Calculated properties

When a neutral platinum vacancy defect (VPt) (11-fold site) in Pt5SiBi [P4/mmm, no. 123] (supercell size: 28 atoms, reference: pure elements) is calculated with r2SCAN, the defect formation energy is 0.82 eV.
We ran r2SCAN+rVV10 on the (110) surface of TiIr2In [P4/mmm] (4.2 Å film) and found that its average DOS within approximately ±0.2 eV of the Fermi level is 0.763 states/eV per atom.
When the (0001) face of KRb2As [P6_3/mmc, no. 194] (10.7 Å slab) is calculated with HSE06, the computed electronic band gap is 0.55 eV.
We ran LDA on the (100) face of CuRbFCl2 [I4/mcm, no. 140] (3.6 Å slab) and found that its computed electronic band gap is 0.00 eV.
When a (100)-oriented film of Al3Au3La (~9 Å thick, indexed on the ordered crystal's axes) is calculated with HISS, the workfunction is 4.14 eV.
When sulfur-site tellurium (TeS) (next to 2 La and 4 Y) in Y5La3S8 [R-3m, no. 166] (1 out of 16) is calculated with HSE06, the average DOS within approximately ±0.4 eV of the Fermi level is 0.372 states/eV per atom.
When the neutral strontium self-interstitial (Sr_i) in Al2SrAs2 [P6_3/mmc, no. 194] (periodic cell with 40 atoms) is calculated with B1WC (remark: doubtful), the computed maximum gap around the Fermi energy is 0.701 eV and the computed E_LUMO − E_HOMO is 0.701 eV.
We ran HSE06 on a neutral cobalt antisite on the manganese site (CoMn) in a sheet of CoMn2O6 (periodic cell with 27 atoms) (remark: not the ground state) and found that its E_vac − E_CBM is 6.68 eV.
When the (010) face of Au4Pd3Y [Immm, no. 71] (10.3 Å slab) is calculated with r2SCAN, the average DOS within approximately ±0.2 eV of the Fermi level is 0.324 states/eV per atom.
When CsRb2Cr3Se6 [Cm] is calculated with mBEEF, the V/N is 25.8 A^3/atom.
When a neutral nitrogen vacancy defect (VN) (site 2 of 8) in ordered Sc0.375In0.125Al0.5N [Pm, no. 6] (supercell size: 48 atoms, reference: pure elements) is calculated with LDA (remark: doubtful: it includes the strain energy of another functional's geometry), the defect formation energy is 5.03 eV.
When aluminum-site cadmium (CdAl) in AlAg3 [C2/m, no. 12] (1 out of 8) is calculated with PBEsol, the average DOS within approximately ±0.4 eV of the Fermi level is 0.280 states/eV per atom.
We ran v2-sregTM on Pd5HgAs [P4/mmm] and found that its average DOS within approximately ±0.4 eV of the Fermi level is 0.441 states/eV per atom.
When the (101) face of Ga4CuAg [P4/mmm, no. 123] (13.7 Å slab) is calculated with MACE-MPA-0 (machine-learned potential) (remark: doubtful: the cells may differ in a second way, such as a distortion that only some of them made, so their differences needn't come from the stated change), the γ_surf is 0.58 J/m2.
When the (001) face of Mo6Nb5Ta [Immm, no. 71] (13.5 Å slab) is calculated with MACE-MPA-0 (machine-learned potential), the γ_surf is 2.55 J/m2.
We ran r2SCAN on a neutral nickel vacancy defect (VNi) (11-fold site) in Ni6HfSi4 [P-6m2, no. 187] (periodic cell with 33 atoms) and found that its mean radial shift ⟨Δr⟩ of the defect's first neighbours (negative if inward) is -0.024 Å and its maximum host-atom displacement is 0.189 Å.
We ran WC on monoclinic wolframite scandium niobate and found that its computed maximum gap around the Fermi energy is 3.383 eV and its computed E_LUMO − E_HOMO is 3.383 eV. In experiments on it, the band gap is 4.8 eV (monoclinic wolframite-type, powder, UV-vis diffuse reflectance).
When the (110) face of BSi2P [I-42d, no. 122] (8.8 Å slab) is calculated with vdW-DF3-opt2, the workfunction is 4.91 eV.
When AlMoTi2 [P4/mmm, no. 123] is calculated with HSE06, the average DOS within approximately ±0.2 eV of the Fermi level is 0.444 states/eV per atom and the mean carrier speed at the Fermi energy is 4.765 10⁵ m/s.
We ran r2SCAN on the (100) surface of RuSnSe [P21/c] (11.8 Å film) and found that its E_vac − E_CBM is 3.90 eV.
When a neutral tantalum antisite on the zinc site (TaZn) (next to 12 Zn) in Zn7Ta [Fm-3m, no. 225] (Ta-rich environment, 32 atoms per supercell) is calculated with r2SCAN+rVV10 (remark: doubtful), the defect formation energy is -0.37 eV.
We ran HISS on a neutral S vacancy (next to 1 Ti and 2 Zr) in a sheet of Zr3TiS8 (36-atom cell) (remark: doubtful) and found that its E_vac − E_CBM is 4.98 eV.
When the (101) face of PdYAs2 [P4/nmm, no. 129] (11.1 Å slab) is calculated with BLYP, the average DOS within approximately ±0.2 eV of the Fermi level is 0.570 states/eV per atom.
We ran MS-PBEl on the (10-10) face of CaSb [P6_3/mmc, no. 194] (16.4 Å slab) (remark: doubtful) and found that its workfunction is 2.80 eV.